DFT results

Within AM05, KO [P-6m2, #187] is found to have a calculated minimum direct band gap of 2.237 eV. B2PAs [P-4m2] (at 12 GPa) was studied in HLE17, where its calculated minimum direct band gap equals 2.004 eV. ordered CaSi0.5Ge0.5O3 [Fm-3m, #225] (cell parameters taken from Sr2SiGeO6) was studied in DD-r2SCANH, where its calculated minimum direct band gap equals 4.485 eV. Na8SF6 [R-3] was studied in GGA-PBEsol, where its calculated minimum direct band gap equals 2.936 eV. Ba4AsSe2Br [P2/m, #10] (cell parameters taken from Ba4AsSe2Cl) was studied in HSE, where its calculated minimum direct band gap equals 1.085 eV. Within B3PW91, ordered Sc0.2Ga0.8N [I-4m2, #119] (cell parameters taken from ScAl4N5) is found to have a calculated minimum direct band gap of 4.020 eV. Within MGGAC, PtCs2F4Cl2 [I4/mmm, #139] (uniaxially strained by +1% along [001]) is found to have a calculated minimum direct band gap of 2.889 eV. As measured, Ga0.2In0.8P (alloy, F-43m) has a band gap of 1.54 eV (single crystal, 300 K, direct, absorption). Within HSE, In4GaP5 [Imm2] is found to have a calculated minimum direct band gap of 1.554 eV. Within PBEsol+D3(BJ), Bi2OSe2 [C2/m, #12] is found to have a calculated minimum direct band gap of 0.832 eV. As measured, AlN (F-43m) has a smallest direct gap of 5.93 eV (film, spectroscopic ellipsometry). zinc-blende AlN ((001) biaxial strain, ε = -1%) was studied in HSE, where its calculated minimum direct band gap equals 5.634 eV. LiH2N [P-421m] was studied in HSE06+D3(BJ), where its calculated minimum direct band gap equals 5.507 eV. SnAgCuSrSSe3 [P1, #1] was studied in HSE, where its calculated minimum direct band gap equals 1.423 eV. TiSiO4 [Cmmm] (+3% shear strain between [010] and [001]) was studied in HSE, where its calculated minimum direct band gap equals 2.652 eV. SnGeBi2Te5 [R3m, #160] (uniaxially strained by +2.4% along [1-100]) was studied in r2SCAN0, where its calculated minimum direct band gap equals 0.858 eV. BaCaMgTe3 [Cmcm] (-1.5% biaxial strain in the (100) plane) was studied in GLLB-SC, where its calculated minimum direct band gap equals 3.064 eV. Within optB86b-vdW, Ga3NO3 [R-3m, #166] is found to have a calculated minimum direct band gap of 1.945 eV. CdPbNa2Cl6 [R3, #146] (uniaxially strained by +1% along [1-100]) was studied in GGA-PBEsol, where its calculated minimum direct band gap equals 3.631 eV. Within r²SCAN, K2H2Se [C2/c] (on the lattice of K2H2Te) is found to have a calculated minimum direct band gap of 3.489 eV. Measurements on AlCuTe2 (I-42d) at ambient pressure find a band gap of 2.06 eV. Within DD-r2SCANH, AlCuTe2 [Pm, #6] (under 0.5 GPa) is found to have a calculated minimum direct band gap of 1.727 eV. Within GGA-PBEsol, GaO [Immm, #71] (under 2 GPa) is found to have a calculated minimum direct band gap of 1.941 eV. Mg3STe2 [P-3m1] was studied in mTASK, where its calculated minimum direct band gap equals 3.445 eV. Within DFT-LDA, K2Ca2BiAs [P4mm] (+0.75% biaxial strain in the (001) plane) is found to have a calculated minimum direct band gap of 1.299 eV. hexagonal perovskite NiBaO3 was studied in r2SCAN50, where its calculated minimum direct band gap equals 6.193 eV. Within HSE, Sc2O2S [P-3m1, #164] ((0001) biaxial strain, ε = +1.5%) is found to have a calculated minimum direct band gap of 3.946 eV.